LiO (lithium peroxide) in P42/mnm by BLYP -> V/N 10.2 Å^3/atom; vs measured: LiO (P63/mmc): volume = 8.47 Å³/atom (diffraction)
Cu3Au-type Pt3Pb by DFT (r2SCAN) -> V/N 17.1 Å^3/atom; vs measured: volume = 16.71 Å³/atom (diffraction)
In2HfZn3 in P4/mmm by PET-OMAD-S (machine-learned potential) -> V/N 18.7 Å^3/atom
Ba3Mg3Sb2AsH3 in R3 by TM -> V/N 23.7 Å^3/atom
ordered Ga0.6Al0.4As0.8Sb0.2 in R3m by PET-OMAD-S (machine-learned potential) -> V/N 23.9 Å^3/atom
Na2AgRhCl6 in R3 by DFT (r2SCAN) -> V/N 24.8 Å^3/atom
Heusler ZrAu2In in Fm-3m by hybrid DFT (HSE06) -> V/N 19.3 Å^3/atom; vs measured: volume = 19.05 Å³/atom (diffraction)
Mg3Hf2TiIr3Ga3 in Imm2, +3.6% biaxial strain in the (001) plane by vdW-DF2 -> V/N 17.3 Å^3/atom
2H-niobium disulfide, +3% uniaxial strain along [11-20] by HSE06+D3(BJ) -> V/N 18.0 Å^3/atom
IrRh7 in Fm-3m by DFT (PBEsol) -> V/N 13.6 Å^3/atom
W2Ru in P4/mmm by PET-MAD-S 1.6 (machine-learned potential) -> V/N 15.2 Å^3/atom
MnPt (platinum manganese) in Pmma by optPBE-vdW -> V/N 14.7 Å^3/atom; vs measured: MnPt (P4/mmm): volume = 14.66 Å³/atom (diffraction)
VPd in Pmma, +0.75% uniaxial strain along [100] by MEAM (force field) -> V/N 14.4 Å^3/atom
FeSi in Pm-3m, +1% biaxial strain in the (111) plane by hybrid DFT (HSE06) -> V/N 10.1 Å^3/atom
ordered Al1.5In0.5S3 in Cm, +1% biaxial strain in the (001) plane by SCAN+rVV10 -> V/N 25.4 Å^3/atom
ordered Cs0.5K1.5AuBi in Pm by SevenNet-l3i5 (machine-learned potential) (remark: doubtful: it relaxed to a cell whose proportions differ from the given one's by over 8%) -> V/N 39.4 Å^3/atom
Mg6Tl2N in Fm-3m by DFT (PBEsol) -> V/N 19.2 Å^3/atom
antifluorite magnesium silicide, at 1.5 GPa by PET-MAD-S 1.6 (machine-learned potential) -> V/N 20.6 Å^3/atom; vs measured: Mg2Si (Fm-3m) at ambient pressure: volume = 21.34 Å³/atom (diffraction)
Hf2TeSe4S2 in C2 by rVV10 -> V/N 26.0 Å^3/atom
W (tungsten), +0.5% uniaxial strain along [111] by r²SCAN+rVV10 -> V/N 15.7 Å^3/atom; vs measured: unstrained W (Im-3m): volume = 15.85 Å³/atom (298 K, diffraction)
Ca2AlN4 in I4/mmm by r²SCAN+D3(BJ) -> V/N 12.3 Å^3/atom
ScPt2Ga in P4/mmm by hybrid DFT (HSE06) -> V/N 16.2 Å^3/atom
Ca3MgAg2 in P4/mmm by hybrid DFT (HSE06) -> V/N 28.2 Å^3/atom
TiW2 in P-3m1 by MS1 -> V/N 15.8 Å^3/atom
Ga4Sb3P in P-43m by DFT (LDA) -> V/N 25.8 Å^3/atom
A15 Ti3Pd by vdW-DF-cx -> V/N 15.7 Å^3/atom
Cs4KNaAt6 in C2/m by hybrid DFT (HSE06) -> V/N 56.1 Å^3/atom
NbVSi in P4/nmm by SCAN -> V/N 14.7 Å^3/atom
face-centered cubic vanadium by DFT (LDA) -> V/N 13.0 Å^3/atom; vs measured: V (Im-3m): volume = 13.73 Å³/atom (diffraction)
ordered In0.6Al0.4P in I-4m2, -2% biaxial strain in the (001) plane by DFT (r2SCAN) -> V/N 23.1 Å^3/atom
Li12Bi3Sb in Pm-3m by DFT (r2SCAN) -> V/N 18.3 Å^3/atom
Ba3Au2Zn2As4 in P-3m1, -1.5% uniaxial strain along [1-100] by SevenNet-l3i5 (machine-learned potential) -> V/N 26.9 Å^3/atom